DFT results

GeSc2Te4 in #160 was studied in optB88-vdW, where its atomic volume equals 30.4 Å3/atom. Ga3Al2P5 in Cm (-1% uniaxial strain along [100]) was studied in GFN1-xTB (tight binding), where its atomic volume equals 21.9 Å3/atom. Within Stillinger-Weber (force field), 8H-ZnS in P63mc (-2% biaxial strain in the (0001) plane) is found to have an atomic volume of 19.4 Å3/atom. In experiments on unstrained ZnS (8-layer polytype, P63mc), the volume is 19.71 Å³/atom (diffraction). FeIr2Ni in P-6m2 was studied in SevenNet-l3i5 (machine-learned potential), where its atomic volume equals 12.6 Å3/atom.